According to TASK, orthorhombic MgSiN2 (Pmc21, #26) has a theoretical Eg^dir − Eg (TASK) of 0.00 eV.

At the r2SCAN, from the Fermi surface level, orthorhombic ordered Zr0.25Ti0.75 (Pmmn, #59) shows an average Drude plasma frequency of 3.27 eV.

According to phonons alone in r2SCAN, at 300 K, hexagonal nickel aluminum telluride Ni3AlTe2 (P63/mmc, #194) has an electron MFP at room temperature from r²SCAN of 7.2 nm.

According to DFT-HSE06, rhombohedral lithium ruthenium aluminum hydride LiRuAlH6 (R3, #146) has a total magnetic moment per atom of 0.0 μ_B/atom.

At the DFT-PBEsol level, the (0001) rhombohedral niobium rhodium carbide Nb2RhC surface (R-3m, #166) shows a γ_surf of 2.2 J/m².

According to DFT-r2SCAN, Y2Pd2O5 (P42/m) has a volume per atom of 12 Å3/atom.

According to DFT-r2SCAN, higher manganese silicide Mn4Si7 has a largest local moment of 0.67 Bohr magnetons and a Js of 0.00 T.

At the linear response in r2SCAN level, rhombohedral NbTi4C3N2 (R3m, #160) (spin-orbit: if heavy) shows an electron-phonon coupling parameter λel-ph of 0.63.

According to DFT-r2SCAN, Mo2FeAl4B2 (Pmmn) has a G of 138 GPa and an elastic modulus of 331 GPa.

At the DFT-r2SCAN level, D019 Mn3Ge shows a largest local moment of 3.67 Bohr magnetons, a Js of 0.56 T, an unsigned degree of spin polarisation at EF of 27 % and an energy gain of the FM state over the most stable alternative spin configuration of -88 meV per magnetic atom. Experiment gives it an ordered moment of 2.5 μB (for Mn, roughly, at 100 K, by neutron diffraction, on a powder). Experiment gives Mn3Ge (D0_22, I4/mmm) a saturation magnetisation of 0.09 T (298 K).

According to r2SCAN with spin-orbit coupling, CsPbF3 (R3c) has a CBM spin splitting (r2SCAN) of 334 meV, a r2SCAN k-linear spin-splitting coefficient at the CBM of 1.53 eV Å, a Rashba character of the spin texture around the conduction band minimum in r²SCAN of 100 %, a uniaxial spin fraction at the CB edge (r2SCAN) of 50 %, an overall weight of one spin axis in the CB-edge spin texture with the r2SCAN meta-GGA of 50 % and a valley splitting at the valence band maximum (r2SCAN) of 0.000 meV.

According to r2SCAN+U, tetragonal barium nickel oxide Ba3NiO4 (P42/mmc, #131) has a density of 6.27 g/cm³ and a decomposition energy ΔEd (compound minus competing phases) of 35 meV/atom.

At the r2SCAN+rVV10 level, monoclinic Pb2GeS4 (P21, #4) shows a total magnetic moment per atom of 0.0 μ_B/atom.

According to DFT-r2SCAN, tetragonal Nb2Zr2Ba3KO12 (P-4m2, #115) has a total magnetic moment per atom of 0.0 μ_B/atom.

At the r2SCAN+rVV10 level, the (105) tetragonal silver indium gallium selenide Ag3InGa2Se6 surface (I-4, #82) shows a γ_surf of 0.5 J/m².

At the DFT-r2SCAN level, trigonal lanthanum titanium tantalum oxide LaTiTaO6 (P312, #149) shows an E_form of -3.5 eV per atom.

According to DFT-PBEsol, tetragonal scandium aluminum silicide Sc2Al5Si (P4/mmm, #123) has a bulk modulus B of 91 GPa.

According to DFT-r2SCAN, ThRu2B2 (Fddd) has an E_form of -0.6 eV per atom.

At the DFT-r2SCAN level, Sr2IrTeO6 (C2/m) shows a volume per atom of 13 Å3/atom.

At the DFT-HSE06 level, Mg4GeO6 (R-3m) shows an E_form of -2.5 eV per atom.

At the r2SCAN+rVV10 level, orthorhombic Li2GeS3 (Imm2, #44) shows an E_form of -1.0 eV per atom.

According to r2SCAN+rVV10, Hg3TaW2S6 (Pmc21) has a G of 21 GPa and an elastic modulus of 55 GPa.

At the DFT-r2SCAN level, the (111) chalcopyrite GaCuS2 surface (remark: may be polar) shows a γ_surf of 0.7 J/m².

At the DFT-PBEsol level, tetragonal zirconium niobium germanide ZrNb3Ge2 (I4mm, #107) shows a G of 67 GPa and an elastic modulus of 178 GPa.